Crystal & Symmetry & lab value & Theory & Bulk modulus B [GPa] \\
\hline
Na4TlNiO3 & P4/mmm & - & DFT (r2SCAN) & 53 \\
trigonal Bi$_{2}$SnO$_{6}$ & P312 & - & DFT (r2SCAN) & 133 \\
monoclinic Fe$_{3}$B$_{5}$ & P2$_{1}$/m & - & DFT (r2SCAN) & 233 \\
cubic MnCoAs & F-43m & - & DFT (r2SCAN) & 123 \\
NaMn2Ge2 & I4/mmm & - & DFT (r2SCAN) & 54 \\
Cu4MnFe3In8O20 & Pmm2 & - & r2SCAN+U & 165 \\
monoclinic Zn$_{3}$NiFe$_{8}$O$_{16}$ & C2 & - & r2SCAN+U & 184 \\
α-MoB2 & P6/mmm & bulk modulus 317 GPa (powder, synchrotron XRD in a diamond anvil cell to 32.1 GPa) & DFT (r2SCAN) & 314 \\
cubic TiVZn$_{4}$ & F-43m & - & DFT (r2SCAN) & 116 \\
monoclinic Zr$_{2}$Nb$_{2}$C$_{3}$ & C2/m & - & DFT (r2SCAN) & 206 \\
orthorhombic TcRu$_{3}$ & Pmmn & - & DFT (r2SCAN) & 338 \\
Ca6La4Fe4Nb4As3PN12S2 & Amm2 & - & DFT (PBEsol) & 111 \\
monoclinic FeO & C2/c & FeO (NaCl type, Fm-3m): bulk modulus 146 GPa (298 K, nonstoichiometric FexO, independent of x; isothermal, with pressure derivative 4, hydrostatic X-ray compression) & r2SCAN+U & 150 \\
cubic BaB$_{6}$ & Pm-3m & - & DFT (r2SCAN) & 150 \\
Sr2YSbO6 & P21/c & - & DFT (r2SCAN) & 145 \\
tetragonal CoMnN$_{2}$ & I-42d & - & DFT (r2SCAN) & 170 \\